Calculated properties

vdW-DF3-opt2 run on CuAgIn4As2Te4 (C222) finished: E_f = -0.19 eV per atom
r2SCAN+SOC run on CaIr2Zn4 (I4/mmm) (remark: doubtful: it includes the strain energy of another functional's geometry) finished: E_f = -0.33 eV per atom
PBEsol run on BaIrPtS4O2 (C2) finished: E_f = -0.77 eV per atom
LDA run on HfTi3Al2 (P-3m1, No. 164) finished: E_f = -0.32 eV per atom
LDA run on GeS (P63mc) finished: E_f = -0.30 eV per atom; vs observed: GeS (orthorhombic, Pnma): formation enthalpy = -69 kJ/mol
HSE06 run on TlInSe (C2/m, No. 12) (remark: doubtful: it includes the strain energy of another functional's geometry) finished: E_f = -0.38 eV per atom
SOGGA run on V3S4 (C2/m) (remark: not the ground state; doubtful: it includes the strain energy of another functional's geometry) finished: E_f = -1.08 eV per atom
r2SCAN-L run on AgAlTe2 (P2_1/c, No. 14) (remark: doubtful: it includes the strain energy of another functional's geometry) finished: E_f = -0.38 eV per atom
HSE06 run on Pt5Al (P-62m, No. 189) (remark: doubtful: it includes the strain energy of another functional's geometry) finished: E_f = -0.47 eV per atom
PET-MAD-S 1.6 (machine-learned potential) run on K2TlInAu4I8 (P222) finished: E_f = -0.74 eV per atom
OFR2 run on Co3Ni (R-3m) (remark: doubtful: it includes the strain energy of another functional's geometry) finished: E_f = 0.01 eV per atom
HSE06 run on A15 Ti3Ir (remark: doubtful: it includes the strain energy of another functional's geometry) finished: E_f = -0.61 eV per atom
PBEsol run on BaPtGa3 (I4mm, No. 107) finished: E_f = -0.66 eV per atom
PBEsol run on Rb3OI (P6_3/mmc, No. 194) finished: E_f = -1.30 eV per atom
PBEsol run on rutile SnO2 (P4_2/mnm, No. 136) finished: E_f = -1.75 eV per atom; vs observed: formation enthalpy = -138.8 kcal/mol (rutile)
r2SCAN+SOC run on Cu2Ge (P4/nmm, No. 129) finished: E_f = 0.08 eV per atom
PET-OMat-S (machine-learned potential) run on Cs3GaAs2 (C2/c, No. 15) finished: E_f = -0.45 eV per atom
PBEsol run on Mg5In4Al (P4/mmm) finished: E_f = -0.09 eV per atom
HSE06 run on Sr4Rh2Au2CN (I4/mmm, No. 139) finished: E_f = -0.53 eV per atom
LDA run on CaSb (P6_3/mmc, No. 194) finished: E_f = -0.95 eV per atom
r2SCAN+rVV10 run on Sr2SnO4 (Fddd) (remark: doubtful: it includes the strain energy of another functional's geometry) finished: E_f = -2.60 eV per atom
rSCAN run on BiNbO4 (I4_1/a, No. 88) (remark: doubtful: it includes the strain energy of another functional's geometry) finished: E_f = -2.24 eV per atom
PBEsol run on AlVO4 (Cmcm, No. 63) finished: E_f = -2.69 eV per atom
r2SCAN+rVV10 run on ZrMnGe2 (P4/nmm, No. 129) (remark: doubtful: it includes the strain energy of another functional's geometry) finished: E_f = -0.57 eV per atom
PBEsol run on rock-salt SrS (Fm-3m) finished: E_f = -2.20 eV per atom; vs observed: formation enthalpy = -473 kJ/mol, or -2.45 eV/atom (298 K, thermochemical tables)
r2SCAN run on CaFePN (P4/nmm, No. 129) finished: E_f = -1.00 eV per atom
r2SCAN+D3(BJ) run on InGaGe2Te6 (P312, No. 149) finished: E_f = -0.21 eV per atom
WC run on chalcopyrite AgAlS2 (I-42d) (remark: doubtful: it includes the strain energy of another functional's geometry) finished: E_f = -0.80 eV per atom
optB88-vdW run on stannite Cu2HgSnSe4 (I-42m) finished: E_f = -0.25 eV per atom
HSE06 run on BaH2O7Cl2 (C2/c, No. 15) finished: E_f = -0.83 eV per atom; vs observed: formation enthalpy = -1048 kJ/mol (monoclinic)
OFR2 run on MoCoGe (Pnma) (remark: doubtful: it includes the strain energy of another functional's geometry) finished: E_f = -0.14 eV per atom
r2SCAN+SOC run on RbCl2 (I4/mmm) (remark: doubtful: it includes the strain energy of another functional's geometry) finished: E_f = -1.53 eV per atom